compound	space group	case	method	result	observed
Ga7P5As2	Imm2	point defect Zn(Ga) (site 4 of 4), 1 in 14	r2SCAN meta-GGA	cell length a 3.877 Å; b-axis lattice constant 27.37 Å; cell parameter along the c axis 5.506 Å; doped-site bond distance d_avg, averaged over the 4 nearest neighbours 2.400 Å; volumetric strain based on volume per atom -0.276 %	-
ZnTeMoO6	P21212	-	HSE06+D3	cell length a 5.025 Å; b-axis lattice constant 5.237 Å; cell parameter along the c axis 8.999 Å; mass density 5.398 g/cm^3; average nearest-neighbour interatomic distance 1.833 Å; mean layer spacing 8.999 Å	a = 5.044, b = 5.264, c = 8.919 Å (293 K, diffraction, on the paper's own axes), density 5.3 g/cm³ (orthorhombic, directly measured, not from cell)
Cu6BaSeTe6	P2	point defect Bi(Te) (site 2 of 4), 16.7% Bi	r2SCAN meta-GGA	cell length a 7.000 Å; b-axis lattice constant 6.983 Å; cell parameter along the c axis 6.992 Å; doped-site bond distance d_avg, averaged over the 3 nearest neighbours 2.722 Å; volumetric strain based on volume per atom 0.260 %	-
roquesite (copper indium sulfide)	-	point defect Tl(In), 6.25% Tl	r2SCAN meta-GGA	cell length a 5.528 Å; cell parameter along the c axis 11.14 Å; doped-site bond distance d_avg, averaged over the 4 nearest neighbours 2.579 Å; volumetric strain based on volume per atom 0.333 %	-
AlGa3SeTe5	Cm	-	r2SCAN meta-GGA	cell length a 13.82 Å; b-axis lattice constant 4.169 Å; cell parameter along the c axis 12.14 Å	-
α-Cu3V2O8	P-1	Ag substituting for Cu (5-fold site), 1 in 6	r2SCAN meta-GGA	cell length a 5.082 Å; b-axis lattice constant 5.542 Å; cell parameter along the c axis 6.561 Å; doped-site bond distance d_avg, averaged over the 5 nearest neighbours 2.197 Å; volumetric strain based on volume per atom 3.993 %	-
Ag2CO3	P21/m	Ru substituting for Ag, 1 in 12	r2SCAN meta-GGA	cell length a 3.170 Å; b-axis lattice constant 9.654 Å; cell parameter along the c axis 4.915 Å; doped-site bond distance d_avg, averaged over the 3 nearest neighbours 2.196 Å; volumetric strain based on volume per atom -0.085 %	-
monoclinic aluminium niobate	-	-	r2SCAN meta-GGA	cell length a 12.13 Å; b-axis lattice constant 3.764 Å; cell parameter along the c axis 6.481 Å	a = 12.156, b = 3.735, c = 6.489 Å (X-ray powder diffraction, on the paper's own axes)
ZnHf4N2S	P-6m2	point defect C(N), 1 in 8	r2SCAN meta-GGA	cell length a 3.276 Å; cell parameter along the c axis 12.87 Å; doped-site bond distance d_avg, averaged over the 6 nearest neighbours 2.257 Å; volumetric strain based on volume per atom 0.495 %	-
silver chromium titanium sulfide AgCrTiS4	P2	-	r2SCAN meta-GGA	cell length a 5.994 Å; b-axis lattice constant 6.937 Å; cell parameter along the c axis 6.458 Å	-
Nb-Ni compound NbNi5	F-43m	-	r2SCAN meta-GGA	cell length a 6.529 Å	-
ZnCu2SiSSe3	P1	-	r2SCAN meta-GGA	cell length a 5.444 Å; b-axis lattice constant 5.444 Å; cell parameter along the c axis 6.657 Å	-
scandium manganese germanide ScMnGe	P4/nmm	point defect Fe(Mn), 1 in 8	GGA-PBEsol	cell length a 3.776 Å; cell parameter along the c axis 6.720 Å; doped-site bond distance d_avg, averaged over the 12 nearest neighbours 2.680 Å; volumetric strain based on volume per atom -0.495 %	-
AgGaSnS4	I-4	In substituting for Sn, 1 in 5	r2SCAN meta-GGA	cell length a 5.791 Å; cell parameter along the c axis 10.15 Å; doped-site bond distance d_avg, averaged over the 4 nearest neighbours 2.469 Å; volumetric strain based on volume per atom 0.125 %	-
Sr2Au4ZnAl3	C222	Ag substituting for Au (site 1 of 3), 1 in 12	r2SCAN meta-GGA	cell length a 6.440 Å; b-axis lattice constant 6.455 Å; cell parameter along the c axis 10.27 Å; doped-site bond distance d_avg, averaged over the 4 nearest neighbours 2.675 Å; volumetric strain based on volume per atom 0.152 %	-
Ag3PSe4	Pmn21	point defect S(Se) (site 1 of 3), 1 in 16	r2SCAN meta-GGA	cell length a 7.958 Å; b-axis lattice constant 7.301 Å; cell parameter along the c axis 6.667 Å; ⟨dNN⟩ at the dopant site 2.059 Å; volumetric strain based on volume per atom -0.677 %	-
titanium selenide Ti5Se4	I4/m	point defect Te(Se), 1 in 12	r2SCAN meta-GGA	cell length a 9.729 Å; cell parameter along the c axis 3.516 Å; doped-site bond distance d_avg, averaged over the 6 nearest neighbours 2.764 Å; volumetric strain based on volume per atom 1.553 %	-
hexagonal tungsten carbide	P-6m2	point defect Si(C), 12.5% Si	r2SCAN meta-GGA	cell length a 2.965 Å; cell parameter along the c axis 2.898 Å; doped-site bond distance d_avg, averaged over the 6 nearest neighbours 2.329 Å; volumetric strain based on volume per atom 5.922 %	-
W3MoS5Te3	P3m1	Sc substituting for W (site 1 of 3), 1 in 9	r²SCAN+rVV10	cell length a 3.318 Å; cell parameter along the c axis 26.26 Å; doped-site bond distance d_avg, averaged over the 6 nearest neighbours 2.662 Å; volumetric strain based on volume per atom 1.216 %	-
palladium gold tin antimonide Pd3AuSn2Sb6	R-3	-	r2SCAN meta-GGA	cell length a 9.303 Å; cell parameter along the c axis 11.40 Å; mass density 8.655 g/cm^3; average nearest-neighbour interatomic distance 2.697 Å; shortest interatomic distance 2.681 Å	-
NbPd	-	(100) film, about 9 Å thick (on the ordered crystal's own axes)	GGA-PBEsol	cell length a 2.818 Å; b-axis lattice constant 5.019 Å; average nearest-neighbour interatomic distance 2.670 Å; out-of-plane distance between the outermost atoms 6.700 Å	-
Ti2SnO6	P-31m	-	HSE06 hybrid DFT	cell length a 4.996 Å; cell parameter along the c axis 4.440 Å; mass density 5.370 g/cm^3; average nearest-neighbour interatomic distance 1.958 Å; shortest interatomic distance 1.943 Å	-
Mo3Ge2Si4	I4/mmm	point defect Bi(Ge), 10% Bi	r2SCAN meta-GGA	cell length a 3.259 Å; cell parameter along the c axis 24.01 Å; doped-site bond distance d_avg, averaged over the 10 nearest neighbours 2.779 Å; volumetric strain based on volume per atom 1.830 %	-
Zn7S5Te2	Cm	point defect I(Te) (site 2 of 2), 16.7% I	r2SCAN meta-GGA	cell length a 17.13 Å; b-axis lattice constant 3.957 Å; cell parameter along the c axis 9.781 Å; doped-site bond distance d_avg, averaged over the 4 nearest neighbours 2.798 Å; volumetric strain based on volume per atom 0.927 %	-
YVO4	Cmcm	In substituting for Y, 1 in 6	r2SCAN meta-GGA	cell length a 5.776 Å; b-axis lattice constant 8.610 Å; cell parameter along the c axis 7.082 Å; doped-site bond distance d_avg, averaged over the 6 nearest neighbours 2.176 Å; volumetric strain based on volume per atom -1.581 %	-
Nb-Au compound NbAu2	P6/mmm	point defect Sb(Au), 1 in 18	r2SCAN meta-GGA	cell length a 4.665 Å; cell parameter along the c axis 2.782 Å; doped-site bond distance d_avg, averaged over the 11 nearest neighbours 2.928 Å; volumetric strain based on volume per atom 1.555 %	-
cesium carbide CsC	Pnma	-	r2SCAN meta-GGA	cell length a 9.615 Å; b-axis lattice constant 5.029 Å; cell parameter along the c axis 10.43 Å; mass density 3.817 g/cm^3; average nearest-neighbour interatomic distance 2.278 Å; shortest interatomic distance 1.262 Å	a = 9.545, b = 5.001, c = 10.374 Å (on the paper's own axes)
K4OBr2	I4/mmm	-	r2SCAN meta-GGA	cell length a 5.141 Å; cell parameter along the c axis 16.52 Å	a = 5.145, c = 16.527 Å (diffraction)
RuO2	P42/mnm	-	r2SCAN meta-GGA	cell length a 4.480 Å; cell parameter along the c axis 3.107 Å	a = 4.519, c = 3.116 Å (tetragonal, TiO2 type)
W-Rh compound WRh3	P63/mmc	-	r2SCAN meta-GGA	cell length a 5.464 Å; cell parameter along the c axis 4.344 Å	a = 5.453, c = 4.35 Å (ε', D019 Ni3Sn-type)
tantalum niobium molybdenum sulfide Ta3NbMoS10	Cm	point defect Se(S) (site 7 of 10), 1 in 30	r²SCAN+D3(BJ)	cell length a 5.712 Å; b-axis lattice constant 3.298 Å; cell parameter along the c axis 30.53 Å; doped-site bond distance d_avg, averaged over the 3 nearest neighbours 2.587 Å; volumetric strain based on volume per atom 0.458 %	-
AgCa2TeO6	P1	point defect S(O) (site 4 of 6), 1 in 18	GGA-PBEsol	cell length a 5.457 Å; b-axis lattice constant 5.785 Å; cell parameter along the c axis 5.904 Å; volumetric strain based on volume per atom 4.135 %	-